DFT results

B$_{4}$SbP$_{3}$ in P-43m, cubic | DFT (PBEsol) (remark: doubtful) | low-frequency dielectric constant: 10.6
rhombohedral bismuth(III) telluride | PBE+D3(BJ) | volume: 33.6 Å³ per atom [experiment: volume 33.87 Å³/atom (diffraction)]
CrCaF$_{4}$ in I4/mcm, tetragonal, neutral fluorine-site vacancy ($\mathrm{V_{F}}$), supercell size: 24 atoms, reference: pure elements | BLYP (remark: doubtful: it includes the strain energy of another functional's geometry) | formation energy: 5.71 eV
As$_{2}$Sb$_{2}$SeTe$_{5}$ in Pm, monoclinic, ultrathin sheet, 2 layers thick | PBE+D3(BJ) (remark: doubtful) | conduction band minimum below the vacuum level: 4.07 eV
SnMg$_{4}$Si$_{3}$N$_{8}$ in R3m, rhombohedral | PET-OMAD-S (machine-learned potential) | elastic tensor component C$_{44}$: 52.26 GPa | maximum phonon frequency at Γ (simulation cell): 971.8 cm^-1 | energy of mixing ΔE$_{mix}$ (reference states: MgSnN$_{2}$ and MgSiN$_{2}$, both in space group R3m): 18.65 meV atom⁻¹ | ν$_{VRH}$: 0.292 | speed of sound (longitudinal, polycrystalline): 7.991 km s⁻¹ | transverse acoustic velocity v$_{T}$ in polycrystalline form: 4.330 km s⁻¹
MoNbS$_{4}$ in P-3m1, trigonal | r2SCAN meta-GGA (remark: doubtful) | density of electronic states g(E) within roughly 0.4 eV on either side of the Fermi level: 0.338 states/eV per atom
Al$_{2}$GaAsSb$_{2}$ in P3m1, trigonal | DFT (PBE) | lowest optical-branch frequency at the BZ center (negative for an imaginary mode): 45.08 cm^-1
antimony(III) sulfide in Pnma, orthorhombic | PBE0@PBE | calculated band gap: 2.35 eV [experiment: band gap 1.62 eV]